| crystal | symmetry | system | measured | theory | remark | result |
|---|---|---|---|---|---|---|
| MoIrAl | Imma | - | - | MACE-MPA-0 (machine-learned potential) | - | lowest optical phonon at the zone centre (negative if imaginary) -40.13 cm⁻¹ |
| In$_{4}$As$_{3}$Sb | R3m | (0001) in-plane biaxial strain of -1.5% | - | DFT-LDA | - | energy relative to the unstrained cell 4.717 meV/atom; mean in-plane stress, positive in tension -1.772 GPa |
| D03 Mg$_{3}$Nd | - | - | ordered moment = 1.3 μB (DO3, for Nd, 2 K, neutron diffraction) | PBEsol+U | doubtful: the run may have ended in a false, metastable or unconverged electronic or spin state | density of states within about 0.4 eV of the Fermi level 1.507 states/eV per atom; spin polarisation near the Fermi level 51.71 %; largest spin moment on one atom 3.664 μB |
| SnSiGe$_{3}$O$_{9}$ | C2 | - | - | HISS | doubtful: the cell is unstable against strain in DFT | bulk modulus 118 GPa |
| In3Ga4P6As | R3m | +3% biaxial strain in the (0001) plane, other dimensions held | - | MACE-MPA-0+D3(BJ) (machine-learned potential) | without LO-TO splitting | highest zone-center phonon frequency 345 cm⁻¹ |
| Na2Tl3Br5 | C2/m | - | - | MACE-MPA-0 (machine-learned potential) | - | volume 34 Å³ per atom |
| ScB$_{3}$N$_{4}$ | P$\bar{4}$m2 | - | - | r2SCAN+D3(BJ) | - | theoretical band gap 0.3 eV |
| YGa$_{4}$AlP$_{6}$ | P3m1 | - | - | vdW-DF3-opt1 | - | volume 22 Å³ per atom |
| Cu2InScO4 | C2/m | - | - | GW (G₀W₀@HSE06) | - | theoretical band gap 3.0 eV |
| chalcopyrite AgAlSe2 | I-42d | at 1.5 GPa | AgAlSe2 (I-42d) at ambient pressure: band gap = 2.55 eV | HSE06 hybrid DFT | - | theoretical band gap 2.4 eV |
| 3R-WS2 | R3m | +2.4% biaxial strain in the (0001) plane | - | PET-MAD-S 1.6+D3(BJ) (machine-learned potential) | - | energy relative to the unstrained cell 20.36 meV/atom; mean in-plane stress, positive in tension 7.575 GPa |
| TiPd$_{4}$ | I4/m | - | - | r2SCAN meta-GGA | - | lattice constant a 6.227 Å; lattice constant c 3.845 Å; density 10.55 g/cm³; mean distance to the nearest neighbour 2.737 Å; mean distance from Ti to its 12 nearest neighbours 2.758 Å |
| Zn2SiTe4 | I-42m | - | - | HSE06 hybrid DFT | - | theoretical band gap 2.0 eV |
| Ti$_{2}$InN MAX phase | - | - | - | DFT (PBEsol) | - | formation energy -1.2 eV per atom |
| MgGeO3 | R32 | - | MgGeO3 (R-3): highest zone-centre phonon = 722 cm⁻¹ (powder, Raman and infrared spectroscopy) | r2SCAN meta-GGA | without LO-TO splitting | highest zone-center phonon frequency 733 cm⁻¹ |
| ScSb2Se2S2Br | C2/m | +2% uniaxial strain along [010] | - | r2SCAN+D3(BJ) | - | longest distance from Se to its first shell of neighbours 2.691 Å; mean transverse strain -0.856 % |